Computed values

| compound | space group | case | experiment | method | remark | result |
|---|---|---|---|---|---|---|
| Au2Ga2SbBi3 | Pm, no. 6 | - | - | DFT (PBEsol) | - | calculated density 10.74 g cm⁻³; average nearest-neighbour interatomic distance 2.773 angstrom; a-axis length 6.189 angstrom; b-axis length 3.958 angstrom; c-axis length 8.102 angstrom; β (conventional cell) 93.12 deg |
| RuO2 | P4_2/mnm, no. 136 | - | density 7.05 g/cm³ (tetragonal, 298 K), a = 4.51, c = 3.11 Å (tetragonal) | DFT (PBEsol) | - | calculated density 7.160 g cm⁻³; average nearest-neighbour interatomic distance 1.933 angstrom; a-axis length 4.466 angstrom; c-axis length 3.094 angstrom; average nearest-neighbor distance at the 6-coordinate Ru site 1.960 angstrom |
| rock-salt HgTe | Fm-3m | - | HgTe (F-43m): density 8.079 g/cm³ (single crystal, 290 K) | DFT-LDA | - | calculated density 10.29 g cm⁻³; average nearest-neighbour interatomic distance 2.980 angstrom; a-axis length 5.961 angstrom; average nearest-neighbor distance at the 6-coordinate Hg site 2.980 angstrom |
| 3R-NbS2 | R3m, no. 160 | - | density 4.4 g/cm³ (rhombohedral, 298 K), a = 3.34, c = 17.86 Å | PBE+D3(BJ) | - | calculated density 4.678 g cm⁻³; average nearest-neighbour interatomic distance 2.467 angstrom; a-axis length 3.304 angstrom; c-axis length 17.69 angstrom; average nearest-neighbor distance at the 6-coordinate Nb site 2.468 angstrom |
| Lu2O3 | R-3c, no. 167 | - | Lu2O3 (Ia-3): density 9.41 g/cm³ | r2SCAN meta-GGA | - | calculated density 9.628 g cm⁻³; average nearest-neighbour interatomic distance 2.190 angstrom; a-axis length 5.652 angstrom; c-axis length 14.89 angstrom; average nearest-neighbor distance at the 4-coordinate O site 2.248 angstrom |
| CuCdZn4O6 | R3, no. 146 | - | - | DFT-LDA | - | calculated density 6.180 g cm⁻³; average nearest-neighbour interatomic distance 1.961 angstrom; a-axis length 5.604 angstrom; c-axis length 15.81 angstrom; average nearest-neighbor distance at the 4-coordinate Cu site 1.943 angstrom |
| HfTiSiGeO8 | I-4m2 | - | - | DFT (PBEsol) | - | calculated density 5.939 g cm⁻³; average nearest-neighbour interatomic distance 1.748 angstrom; a-axis length 6.497 angstrom; c-axis length 6.028 angstrom; average nearest-neighbor distance at the 8-coordinate Ti site 2.108 angstrom |
| fluorite-type CoSi2 | Fm-3m, no. 225 | +2% biaxial strain in the (001) plane | unstrained CoSi2 (Fm-3m): density 4.9 g/cm³ (300 K) | DFT (PBEsol) | - | calculated density 5.011 g cm⁻³; average nearest-neighbour interatomic distance 2.315 angstrom; smallest first-neighbour distance of silicon 2.315 angstrom; distance from silicon to the furthest atom in its first coordination sphere 2.315 angstrom; out-of-plane strain ε⊥ for the (001) orientation -2.205 % |
| Ca3BiPAs2 | P-6m2 | - | - | DFT (PBEsol) | - | calculated density 3.453 g cm⁻³; average nearest-neighbour interatomic distance 2.745 angstrom; a-axis length 4.910 angstrom; c-axis length 11.75 angstrom; first-shell ⟨d⟩ at the Ca site 2.811 angstrom |
| YGaAl2N4 | Pm, no. 6 | - | - | r2SCAN meta-GGA | - | calculated density 4.488 g cm⁻³; average nearest-neighbour interatomic distance 1.929 angstrom; a-axis length 5.269 angstrom; b-axis length 3.283 angstrom; c-axis length 5.747 angstrom; β (conventional cell) 90.72 deg |
| Ga2AlAs3 | I-4m2, no. 119 | - | - | DFT (PBEsol) | - | calculated density 4.750 g cm⁻³; average nearest-neighbour interatomic distance 2.455 angstrom; a-axis length 4.015 angstrom; c-axis length 16.97 angstrom; average nearest-neighbor distance at the 4-coordinate As site 2.455 angstrom |
| rhombohedral Sb2Se3 | - | - | Sb2Se3 (R-3m): a = 4.02 Å (film, 15 nm, RHEED); Sb2Se3 (orthorhombic, Pnma): density 5.81 g/cm³ (298 K) | PBE+D3(BJ) | - | calculated density 6.075 g cm⁻³; average nearest-neighbour interatomic distance 2.836 angstrom; a-axis length 4.024 angstrom; c-axis length 28.09 angstrom; average nearest-neighbor distance at the 6-coordinate Sb site 2.889 angstrom |
| H2NiO2 | P3m1, no. 156 | - | H2NiO2 (β, P-3m1): density 3.97 g/cm³ | r²SCAN+rVV10 | not the ground state | calculated density 3.888 g cm⁻³; average nearest-neighbour interatomic distance 1.165 angstrom; a-axis length 3.309 angstrom; c-axis length 4.176 angstrom; shortest interatomic distance involving Ni 1.914 angstrom |
| ZrSiO4 | P-6m2, no. 187 | - | ZrSiO4 (phase not stated): density 4.6 g/cm³ (tetragonal) | DFT (PBE) | - | calculated density 2.138 g cm⁻³; average nearest-neighbour interatomic distance 1.712 angstrom; a-axis length 5.876 angstrom; c-axis length 9.521 angstrom; average nearest-neighbor distance at the 4-coordinate Zr site 1.958 angstrom |
| Ga2Sb2PAs3 | Cm, no. 8 | - | - | DFT (PBEsol) | - | calculated density 5.613 g cm⁻³; average nearest-neighbour interatomic distance 2.507 angstrom; a-axis length 15.35 angstrom; b-axis length 3.990 angstrom; c-axis length 6.906 angstrom; β (conventional cell) 116.7 deg |
| LiBSiS4 | I-4, no. 82 | - | - | DFT (PBEsol) | - | calculated density 2.297 g cm⁻³; average nearest-neighbour interatomic distance 2.026 angstrom; a-axis length 5.476 angstrom; c-axis length 8.395 angstrom; average nearest-neighbor distance at the 2-coordinate S site 2.035 angstrom |